Calculated properties

Within DFT (PBEsol), W4GaSe8 [F-43m] is found to have a density of 9.215 g/cm^3, an average nearest-neighbour interatomic distance of 2.448 Å, an a of 10.12 Å and a ⟨d⟩ from the W site to its 9 NNs of 2.680 Å.
TiSiO4 [F-43m] was studied in DFT (PBE), where its density equals 1.851 g/cm^3, its average nearest-neighbour interatomic distance equals 1.662 Å, its a equals 7.948 Å and its ⟨d⟩ from the Ti site to its 4 NNs equals 1.809 Å.
Within DFT (PBE), Co1 Pt2 Si6 [P3̄m1] is found to have a density of 7.539 g/cm^3, an average nearest-neighbour interatomic distance of 2.382 Å, an a of 3.959 Å, a c-axis lattice parameter of 10.02 Å and a ⟨d⟩ from the Pt site to its 8 NNs of 2.501 Å.
Li2 O6 Pb1 Te1 [R3] was studied in DFT (PBE), where its density equals 6.466 g/cm^3, its average nearest-neighbour interatomic distance equals 1.989 Å, its a equals 5.289 Å, its c-axis lattice parameter equals 14.14 Å and its ⟨d⟩ from the Pb site to its 6 NNs equals 2.219 Å.
Within DFT (PBEsol), O3-NaCoO2 [R-3m] is found to have a density of 5.099 g/cm^3, an average nearest-neighbour interatomic distance of 2.023 Å, an a of 2.890 Å, a c-axis lattice parameter of 15.38 Å and a ⟨d⟩ from the Co site to its 6 NNs of 1.925 Å. As measured, it has a = 2.886, c = 15.587 Å (O3-type layered, 300 K, hexagonal setting, synchrotron powder XRD).
Within DFT (PBEsol), Cr1 N2 Nb1 [Fd3̄m] is found to have a density of 7.565 g/cm^3, an average nearest-neighbour interatomic distance of 2.085 Å and an a of 8.469 Å.
Within DFT (PBEsol), Cr1 N3 Nb1 Ti1 [P3̄m1] (P3̄m1 atomic arrangement with 0% mixed pairs) is found to have a density of 6.880 g/cm^3, an average nearest-neighbour interatomic distance of 2.086 Å, an a of 3.007 Å and a c-axis lattice parameter of 14.47 Å.
rock-salt BP was studied in DFT (PBE), where its density equals 3.434 g/cm^3, its average nearest-neighbour interatomic distance equals 2.162 Å, its a equals 4.323 Å and its minimum B–neighbor distance d_min equals 2.162 Å. Experimentally, BP (cubic, F-43m) has a density of 2.97 g/cm³ (theoretical density).
Within DFT (PBEsol), Ge4 Pd1 Pt3 [Pm] is found to have a density of 12.67 g/cm^3, an average nearest-neighbour interatomic distance of 2.486 Å, an a of 5.734 Å, a length of lattice vector b of 3.684 Å, a c-axis lattice parameter of 6.094 Å and a conventional-cell β of 90.07 degrees.
In1 Nb1 O6 Pb2 [P4/mmm] was studied in DFT (r2SCAN), where its density equals 8.590 g/cm^3, its average nearest-neighbour interatomic distance equals 2.157 Å, its a equals 4.098 Å, its c-axis lattice parameter equals 8.264 Å and its ⟨d⟩ from the In site to its 6 NNs equals 2.098 Å.
InGaNSb [Pmm2] was studied in DFT (PBEsol), where its density equals 6.405 g/cm^3, its average nearest-neighbour interatomic distance equals 2.207 Å, its a equals 3.248 Å, its length of lattice vector b equals 4.249 Å, its c-axis lattice parameter equals 6.019 Å and its ⟨d⟩ from the N site to its 4 NNs equals 2.110 Å.
CaSnO2 [P4mm] was studied in rVV10, where its density equals 4.401 g/cm^3, its average nearest-neighbour interatomic distance equals 2.238 Å, its a equals 4.022 Å, its c-axis lattice parameter equals 4.449 Å and its ⟨d⟩ from the Ca site to its 4 NNs equals 2.274 Å.
Within DFT (PBE), HfCr2 [Fd-3m] is found to have a density of 10.52 g/cm^3, an average nearest-neighbour interatomic distance of 2.652 Å, an a of 7.092 Å and a ⟨d⟩ from the Cr site to its 6 NNs of 2.507 Å. Experimentally, HfCr2 (Fd-3m) has a = 7.14 Å. Experimentally, HfCr2 (C14, P63/mmc) has a density of 10.2 g/cm³.
Cr1 O2 [P4₂nm] was studied in DFT (PBE) (remark: not the ground state), where its density equals 4.855 g/cm^3, its average nearest-neighbour interatomic distance equals 1.884 Å, its a equals 4.466 Å, its c-axis lattice parameter equals 2.880 Å and its ⟨d⟩ from the Cr site to its 6 NNs equals 1.910 Å. Measurements on Cr1 O2 (tetragonal, P42/mnm) find a density of 4.89 g/cm³ (298 K).
Al2 B3 Sb5 [Imm2] was studied in DFT (r2SCAN), where its density equals 5.182 g/cm^3, its average nearest-neighbour interatomic distance equals 2.359 Å, its a equals 3.942 Å, its length of lattice vector b equals 20.22 Å, its c-axis lattice parameter equals 5.588 Å and its ⟨d⟩ from the B site to its 4 NNs equals 2.332 Å.
Ba2 O6 Pb1 Sn1 [P4/mmm] was studied in DFT (PBE), where its density equals 7.396 g/cm^3, its average nearest-neighbour interatomic distance equals 2.285 Å, its a equals 4.274 Å, its c-axis lattice parameter equals 8.562 Å and its ⟨d⟩ from the Pb site to its 6 NNs equals 2.165 Å.
Within DFT (PBE), AgMg2InSe4 [Cm] is found to have a density of 4.361 g/cm^3, an average nearest-neighbour interatomic distance of 2.593 Å, an a of 14.14 Å, a length of lattice vector b of 4.287 Å, a c-axis lattice parameter of 7.480 Å and a conventional-cell β of 99.52 degrees.
Within DFT (PBE), Mg2SbBr [R-3m] is found to have a density of 3.824 g/cm^3, an average nearest-neighbour interatomic distance of 2.931 Å, an a of 4.325 Å, a c-axis lattice parameter of 20.12 Å and a ⟨d⟩ from the Sb site to its 6 NNs of 2.842 Å.
Within rev-vdW-DF2, Hg1 Ni1 O4 [Amm2] is found to have a density of 8.085 g/cm^3, an average nearest-neighbour interatomic distance of 1.975 Å, an a of 3.711 Å, a length of lattice vector b of 2.996 Å, a c-axis lattice parameter of 11.94 Å and a ⟨d⟩ from the Hg site to its 6 NNs of 2.356 Å.
O6 Ti2 Zr1 [C222] was studied in DFT (PBEsol), where its density equals 2.441 g/cm^3, its average nearest-neighbour interatomic distance equals 1.824 Å, its a equals 5.777 Å, its length of lattice vector b equals 10.34 Å, its c-axis lattice parameter equals 6.449 Å and its ⟨d⟩ from the Ti site to its 4 NNs equals 1.809 Å. Measurements on O6 Ti2 Zr1 (srilankite, Pbcn) find a density of 4.77 g/cm³.
Within DFT (PBEsol), fluorite HfH₂ [Fm3̄m] is found to have a density of 11.76 g/cm^3, an average nearest-neighbour interatomic distance of 2.023 Å, an a of 4.672 Å and a ⟨d⟩ from the Hf site to its 8 NNs of 2.023 Å. Experiment gives HfH2 (I4/mmm) a density of 11.4 g/cm³.
Within DFT (PBEsol), Si2 W1 [Fm3̄m] is found to have a density of 7.989 g/cm^3, an average nearest-neighbour interatomic distance of 2.530 Å, an a of 5.844 Å and a minimum W–neighbor distance d_min of 2.530 Å. When Si2 W1 (tetragonal, I4/mmm) is measured, the density is 9.87 g/cm³ (theoretical density).
MgNiAsCl [P-6m2] was studied in DFT (PBEsol), where its density equals 3.902 g/cm^3, its average nearest-neighbour interatomic distance equals 2.469 Å, its a equals 4.387 Å, its c-axis lattice parameter equals 4.938 Å and its average distance from the Ni site to its first coordination shell equals 2.469 Å.
ordered Nb₀.₇₅Ta₀.₂₅Si₂ [C222] was studied in DFT (r2SCAN), where its density equals 6.484 g/cm^3, its average nearest-neighbour interatomic distance equals 2.542 Å, its a equals 8.477 Å, its length of lattice vector b equals 8.642 Å, its c-axis lattice parameter equals 4.784 Å and its ⟨d⟩ from the Nb site to its 10 NNs equals 2.719 Å.